Computed values

Calculations on cubic ZrRb$_4$Se$_4$ [#215] (ε$_{biax}$ = -1% in the (110) plane) with PET-OMat-S (machine-learned potential) yield a volume of 39.0 Å³/atom. With PET-OMat-S (machine-learned potential), we obtain for rhombohedral AlNi$_2$Ti$_2$P [#160] (remark: without LO-TO splitting) a highest zone-center phonon of 348 cm-1. Calculations on trigonal VMoS$_3$Te [#156] (ε$_{biax}$ = -1.2% in the (0001) plane) with LDA yield a magnetic moment of 0.00 μB/atom. With GGA-PBEsol, we obtain for tetragonal Co$_6$NbAl [#123] a magnetic moment of 0.22 μB/atom. Calculations on NiAs-type manganese(II) selenide [#194] (ε$_{biax}$ = +3% in the (0001) plane) with r²SCAN yield a calculated smallest direct gap of 1.508 eV. Experiment gives MnSe (F-43m) a band gap of 3.4 eV (film). Calculations on Co3In2S2 [R-3m] with RPBE yield a density of states within about 0.2 eV of the Fermi level of 0.698 states/eV per atom. Calculations on rhombohedral BiLa$_2$FeO$_6$ [#148] (uniaxially strained by +1.6% along [1-100]) with rSCAN yield a magnetic moment of 0.50 μB/atom. With MACE-MPA-0 (machine-learned potential), we obtain for rhombohedral NbWCSi [#160] a volume of 13.4 Å³/atom. With GGA-PBE, we obtain for tetragonal ordered GaAs$_{0.5}$Sb$_{0.5}$ [#115] (pressurized to 2 GPa) a lattice constant a of 5.262 Å, a lattice constant c of 3.051 Å, a density of 6.605 g/cm³, a mean distance to the nearest neighbour of 2.716 Å, a shortest distance from Sb to its first shell of neighbours of 2.818 Å and a longest distance from Sb to its first shell of neighbours of 3.331 Å. With B3PW91, we obtain for trigonal Cd$_2$Hg$_2$S$_3$Se [#156] (-1.5% biaxial (11-20) strain at constant perpendicular cell length) a calculated smallest direct gap of 0.890 eV. With r²SCAN, we obtain for orthorhombic ReW [#65] (ε$_{biax}$ = -1% in the (100) plane) a calculated band gap of 0.00 eV. With PET-OMAD-S (machine-learned potential), we obtain for GaAl2 [I4/mmm] (at 2.5 GPa) (remark: without LO-TO splitting) a highest zone-center phonon of 299 cm-1. Calculations on antifluorite dipotassium selenide [#225] (constrained to the K$_2$S lattice) with PET-MAD-S 1.6+D3(BJ) (machine-learned potential) yield a lowest optical phonon at the zone centre (negative if imaginary) of 143.0 cm⁻¹. With PET-OMat-S (machine-learned potential), we obtain for hexagonal InMo$_3$Te$_3$ [#176] a volume of 26.6 Å³/atom. With r²SCAN, we obtain for monoclinic Al$_2$Ga$_2$SbPAs$_2$ [#5] an energy relative to the Fmm2 order of 8.653 meV/atom. Calculations on rhombohedral NBT [#146] (uniaxially strained by +1.6% along [0001]) with r²SCAN yield a lattice constant a of 5.450 Å, a lattice constant c of 13.86 Å, a density of 5.919 g/cm³, a mean distance to the nearest neighbour of 1.961 Å, a shortest distance from Na to its first shell of neighbours of 2.452 Å and a longest distance from Na to its first shell of neighbours of 2.493 Å. Experimentally, unstrained Na0.5Bi0.5TiO3 (alloy, rhombohedral perovskite, R3c) has a density of 6.01 g/cm³ (ceramic, X-ray density, powder XRD Rietveld). Calculations on a two-dimensional structure of SnSSe with GGA-PBEsol yield a mean in-plane Young's modulus of the sheet of 64.68 N/m. Calculations on gamma-phosphorus(V) nitride with optB88-vdW yield a volume of 9.4 Å³/atom. In experiments on it, the volume is 9.25 Å³/atom (diffraction). Calculations on hexagonal NiIr$_2$Ba$_3$O$_9$ [#194] with PBE+U yield a formation energy of -2.08 eV/atom. With GGA-PBEsol, we obtain for a two-dimensional structure of SnVS$_4$ (remark: doubtful) a spin polarisation near the Fermi level of 61.30 % and a largest spin moment on one atom of 0.753 μB. With LDA, we obtain for hexagonal silver(I) chloride [#186] a volume of 24.0 Å³/atom. In experiments on AgCl (Fm-3m), the volume is 21.33 Å³/atom (diffraction). With HSE06@PBE, we obtain for cadmium(II) telluride (ε$_{biax}$ = +0.75% in the (001) plane) a calculated band gap of 1.30 eV. Experimentally, unstrained CdTe (F-43m) has a band gap of 1.47 eV (direct). With PBE+D3(BJ), we obtain for Bi4AsTe4I [C2/m] (+2% biaxial strain in the (100) plane) a volume of 33.4 Å³/atom. With MACE-MPA-0+D3(BJ) (machine-learned potential), we obtain for monoclinic ordered Ga$_{1.5}$In$_{0.5}$O$_3$ [#8] a formation energy of -2.00 eV/atom. With GGA-PBEsol, we obtain for monoclinic tantalum(V) oxide [#12] (remark: doubtful: it relaxed to a cell whose proportions differ from the given one's by over 8%) a volume of 17.4 Å³/atom. As measured, Ta2O5 (Pmmm) has a volume of 12.73 Å³/atom (diffraction). With HSE06@PBE, we obtain for orthorhombic Zr$_2$SrBaO$_6$ [#38] ([010]–[001] shear strain: +3%) a calculated smallest direct gap of 5.566 eV. With GGA-PBEsol, we obtain for Fe9PtSn2 [Cmmm] a magnetic moment of 1.76 μB/atom. Calculations on aluminium (-3.6% biaxial (110) strain at constant perpendicular cell length) with r²SCAN yield a density of states at the Fermi level of 0.346 states/eV per atom and a mean Fermi velocity of 14.96 10⁵ m/s. Calculations on rhombohedral nickel monoxide [#166] (uniaxially strained by -1% along [11-20]) with GGA-PBEsol (remark: doubtful) yield an electron effective mass of 0.90 m_e. With GGA-PBEsol, we obtain for trigonal lanthanum yttriate [#164] (ε$_{biax}$ = -3% in the (0001) plane) a strain normal to the (0001) plane of 3.593 %. With SevenNet-0+D3(BJ) (machine-learned potential), we obtain for rhombohedral GaScY$_2$N$_4$ [#166] (uniaxially strained by -1.5% along [1-100]) an energy relative to the unstrained cell of 1.605 meV/atom and a uniaxial stress, positive in tension of -2.760 GPa. With PBE+D3(BJ), we obtain for VW2NbS8 [P3m1] (+0.75% biaxial strain in the (0001) plane) a volume of 17.7 Å³/atom.